DFT results

formula  space group  method  theoretical E_gap [eV]  experiment
TlFeO2  P1, #1  DFT-r2SCAN  1.86  -
Li5Te2Cl  P3m1  HSEsol  3.25  -
YCuTe2  P2/m, #10  DFT-r2SCAN  0.44  YCuTe2 (low-temperature trigonal, P-3m1): band gap = 0.6 eV (ceramic)
CaZnSn  P63mc, #186  DFT-HSE06  0.00  -